With MACE-MPA-0 (machine-learned potential), we obtain for Nb₆ZnSn (Pm3̄) a lowest optical phonon frequency at Γ (imaginary shown as negative) of 53.10 cm-1. Calculations on Ga₄Se₃S (P3m1) with HSE06@PBE yield a calculated minimum direct band gap of 1.670 eV. With GGA-PBE, we obtain for Cu₂ZnPbO₄ (P3̄m1) (remark: doubtful) a formation enthalpy of -0.7 eV atom⁻¹. Calculations on Sr₂MnFeO₆ (P4/mmm) with PET-OMat-S (machine-learned potential) yield a K0 of 124 GPa. With r2SCAN+SOC, we obtain for Hf₂Mo₅N₇ (C2/m) (remark: doubtful: it includes the strain energy of another functional's geometry) a formation enthalpy of -0.7 eV atom⁻¹. Calculations on In₄AlN₅ (C2/m) with GGA-PBEsol (remark: doubtful) yield a mh* (harmonic average over directions) of 0.506 m_e. Calculations on 2H-CuAlO₂ with HSE06+D3(BJ) yield a calculated minimum direct band gap of 4.038 eV. Calculations on Ni2InBi (Immm) with GGA-PBEsol (remark: doubtful) yield a lowest optical phonon frequency at Γ (imaginary shown as negative) of 62.98 cm-1. Calculations on ZrNi (P4/nmm) (at 7.5 GPa) with GGA-PBE yield a D(E) averaged from about 0.2 eV below to about 0.2 eV above EF of 0.982 states/eV per atom and a mean Fermi velocity ⟨vF⟩ of 3.059 10⁵ m/s. With PBE+rVV10L, we obtain for TiVO₃ (R3c) a calculated minimum direct band gap of 0.557 eV. With optB88-vdW, we obtain for Ga₂SeS (P3m1) (-4.5% biaxial strain in the (0001) plane) (remark: doubtful) an average electron effective mass of 0.48 m_e. With HSE03, we obtain for CuCrO₂ (C2/m) (at 20 GPa) a highest spin moment of any atom of 2.769 μB. Experimentally, CuCrO2 (R-3m) at ambient pressure has an ordered moment of 2.8 μB (single crystal, for Cr, 5 K, neutron diffraction). With GGA-PBE, we obtain for MoFeB₂ (I4₁md) a mean atomic volume of 9 A^3/atom. With r²SCAN, we obtain for MgZn₄O₅ (C2/m) (-0.5% biaxial strain in the (001) plane) a lowest optical phonon frequency at Γ (imaginary shown as negative) of 128.8 cm-1, an average ε∞ of 4.331 and a long-wavelength index of refraction (isotropic average) of 2.081. With HSE, we obtain for CrNbO₄ (Cmmm) (spins alternating (001) planes) a calculated E_gap of 2.3 eV. As measured, CrNbO4 (alloy, P42/mnm) has a band gap of 2.39 eV (UV-vis diffuse reflectance). Calculations on GdPt₂Si₂ (P4/nmm) with PBE+U yield a highest spin moment of any atom of 6.920 μB. Calculations on Cs₂Y₂S₃O (Pm) with MS2 (remark: doubtful) yield a mh* (harmonic average over directions) of 0.750 m_e. With LDA, we obtain for In (Pm3̄m) a mean atomic volume of 26 A^3/atom. In the lab, In (I4/mmm) shows a volume of 26.02 Å³/atom (diffraction). With GGA-PBE, we obtain for rutile-type RuO₂ a lattice constant a of 4.524 Å, a unit-cell parameter c of 3.121 Å, a theoretical density of 6.917 g/cm^3 and an average nearest-neighbor distance ⟨dNN⟩ of 1.956 Å. When it is measured, a = 4.51, c = 3.11 Å (tetragonal) and the density is 7 g/cm³. Calculations on CuI (P4/nmm) (+2% uniaxial strain along [110]) with r2SCAN+rVV10 (remark: without LO-TO splitting) yield a top zone-centre optical mode of 149 cm-1. Measurements on unstrained CuI (F-43m) find a highest zone-centre phonon of 133 cm⁻¹ (single crystal, 80 K, Raman). Calculations on InB₂N₃ (C2/m) with r2SCAN+rVV10 (remark: doubtful: the cells may differ in a second way, such as a distortion that only some of them made, so their differences needn't come from the stated change) yield a mh* (harmonic average over directions) of 0.524 m_e. With r²SCAN, we obtain for Sn6Ge2SSe5Te2 (Pm) a lattice constant a of 9.524 Å, a b-axis length of 4.090 Å, a unit-cell parameter c of 12.64 Å, a theoretical density of 5.606 g/cm^3, an average nearest-neighbor distance ⟨dNN⟩ of 2.695 Å and a conventional unit cell angle β of 112.1 deg. With revPBE, we obtain for PtNiSi (I-4m2) a D(E) averaged from about 0.2 eV below to about 0.2 eV above EF of 0.500 states/eV per atom and a mean Fermi velocity ⟨vF⟩ of 5.717 10⁵ m/s. Calculations on fluorite MgF2 (Fm-3m) (-3% uniaxial strain along [110], other dimensions held) with GGA-PBE yield a lowest optical phonon frequency at Γ (imaginary shown as negative) of 233.2 cm-1. Calculations on Mg3Cd5Se2Te6 (R3m) with r2SCAN+rVV10 yield a mh* (harmonic average over directions) of 0.348 m_e. Calculations on EuAl₂Si₂ (P3̄m1) (+1.5% uniaxial strain along [0001]) with r²SCAN yield a highest spin moment of any atom of 6.471 μB. Calculations on Eu₂Os₃B₅ (C2) with PBE+U yield a lattice constant a of 10.82 Å, a b-axis length of 4.086 Å, a unit-cell parameter c of 8.036 Å and a conventional unit cell angle β of 124.5 deg. Experiment gives Eu2Os3B5 (C2) b = 4.071, c = 8.001 Å (diffraction, on the paper's own axes). With GGA-PBE, we obtain for WMo₇ (P2/m) (+1.6% biaxial strain in the (100) plane, other dimensions held) an average nearest-neighbor distance ⟨dNN⟩ of 2.744 Å, a d_min(Mo–first shell) of 2.744 Å and a largest Mo–ligand distance in the first coordination shell of 2.784 Å. Calculations on MnCoPdNi (Pmm2) (+3% biaxial strain in the (001) plane) with MACE-MPA-0 (machine-learned potential) yield a mean atomic volume of 13 A^3/atom. With rev-vdW-DF2, we obtain for NbSi₃C₂Ge₂ (Cmm2) (remark: doubtful: it includes the strain energy of another functional's geometry) a formation enthalpy of 0.3 eV atom⁻¹. Calculations on In₃Al₅P₈ (Cm) with BLYP+D3 yield a mh* (harmonic average over directions) of 0.310 m_e. With BLYP, we obtain for TaWSi₄ (C2/m) a D(E) averaged from about 0.2 eV below to about 0.2 eV above EF of 0.245 states/eV per atom.